DFT results

| crystal | symmetry | case | functional | remark | result | lab value |
|---|---|---|---|---|---|---|
| GeSnTe<sub>2</sub> | R3m | - | Boltzmann equation in r2SCAN+rVV10 | - | off-diagonal share of the lattice thermal conductivity at 300 K from r2SCAN Boltzmann transport 1.19 %; ratio of largest to smallest principal lattice thermal conductivity at 300 K from the phonon Boltzmann equation at the r²SCAN level 5.06; smallest eigenvalue of the κ<sub>L</sub> tensor at 300 K (r2SCAN-BTE) 0.99 W/mK; mean ratio of phonon line width to phonon frequency at 300 K (DFT-BTE, r2SCAN) 1.51 %; κ<sub>l</sub>,avg (300 K, phonon BTE, r2SCAN) 3.66 W/mK | - |
| NaCaTi2W2Co4GeAs5 | Pm | temperature: 300 | Boltzmann equation in r2SCAN | - | κ<sub>l</sub>,avg (300 K, phonon BTE, r2SCAN) 8.03 W/mK; smallest principal value of the lattice thermal conductivity tensor at 300 K calculated with the r²SCAN functional 2.38 W/mK; κ<sub>L</sub>,max/κ<sub>L</sub>,min (r2SCAN, 300 K) 4.7; r2SCAN average phonon linewidth-to-frequency ratio at 300 K 0.7 %; off-diagonal share of the lattice thermal conductivity at 300 K from r2SCAN Boltzmann transport 2.52 % | - |
| SrTiN2 | P4/nmm | - | DFT (r2SCAN) | - | mass per unit volume 4.68 g/cc; formation energy with respect to competing phases -134 meV per atom; energy of cohesion 5.62 eV/atom | - |
| CdSiTe<sub>4</sub>Tl<sub>2</sub> | I-42m | - | hybrid DFT (HSE06) | - | ΔE<sub>f</sub> -0.36 eV/atom | - |
| Ca<sub>5</sub>Ge<sub>3</sub> | I4/mcm | - | DFT (PBEsol) | - | mean atomic volume 26.6 Å³ per atom | volume 27.69 Å³/atom (diffraction) |
| RhRuTc<sub>6</sub>Y<sub>4</sub> | P-3m1 | (10-12) surface | DFT (r2SCAN) | - | E<sub>surf</sub> 2.06 J m⁻² | - |
| Rb2Pd | Fm-3m | (111) surface | DFT (r2SCAN) | - | E<sub>surf</sub> 0.14 J m⁻² | - |
| stannite CdCu<sub>2</sub>GeSe<sub>4</sub> | - | - | hybrid DFT (HSE06) | - | calculated energy band gap 0.85 eV | band gap 1.29 eV (α, stannite type) |
| AlRe<sub>6</sub>Ti<sub>3</sub> | Amm2 | - | DFT (PBEsol) | - | bulk modulus K 261 GPa | - |
| Be<sub>2</sub>GeS<sub>4</sub> | I-4 | (211) surface | r2SCAN+rVV10 | may be polar | E<sub>surf</sub> 0.92 J m⁻² | - |
| CdBe4Te5 | I-4m2 | - | r2SCAN+rVV10 | - | mean atomic volume 24.7 Å³ per atom | - |
| KMn<sub>2</sub>Sn<sub>2</sub>Te<sub>8</sub>Tl<sub>3</sub> | P222 | temperature: 300 | r2SCAN+rVV10 | without scattering by spins | phonon thermal conductivity κ<sub>ph</sub> in the direction where it is highest, from the Boltzmann equation with r2SCAN at 300 K 0.58 W/mK; average lattice thermal conductivity κ<sub>L</sub> at 300 K without isotope scattering (Boltzmann transport equation, r2SCAN) 0.36 W/mK; r2SCAN phonon thermal conductivity in the a direction at 300 K from Boltzmann transport theory 0.25 W/mK; BTE-calculated b-direction phonon thermal conductivity κ<sub>ph</sub> at 300 K in r2SCAN 0.22 W/mK; lattice contribution to the c-axis thermal conductivity at 300 K from Boltzmann transport theory at the r2SCAN level 0.58 W/mK | - |
| BaCu<sub>2</sub>SnTe<sub>4</sub> | P3<sub>1</sub>21 | - | hybrid DFT (HSE06) | - | calculated smallest direct band-gap energy E<sub>g</sub>,dir 1.17 eV | - |
| Na2VO2F | C2/m | - | r2SCAN+U | - | mass per unit volume 3.78 g/cc; formation energy with respect to competing phases 14 meV per atom | - |
| BaCsCuO<sub>2</sub> | Pnma | temperature: 300 | hybrid DFT (HSE06) | - | lattice contribution to the thermal conductivity at 300 K, maximum over all directions (Boltzmann transport, HSE06) 1.74 W/mK; HSE06-BTE average κ<sub>lat</sub> at 300 K with no isotope scattering 1.61 W/mK; relative contribution of four-phonon processes to the scattering of heat-carrying modes at 300 K, from the Boltzmann transport equation with HSE06 10.4 %; Λ at κ<sub>cum</sub>/κ<sub>L</sub> = 0.5 (HSE06 phonon BTE, 300 K) 20.4 nm; κ<sub>lat</sub> (a axis, 300 K, HSE06 BTE) 1.34 W/mK; lattice thermal conductivity along the b axis at 300 K from the Boltzmann transport equation with HSE06 1.74 W/mK | - |
| SrAs2Te8Se2 | C2221 | - | HSEsol | - | mean atomic volume 32.2 Å³ per atom | - |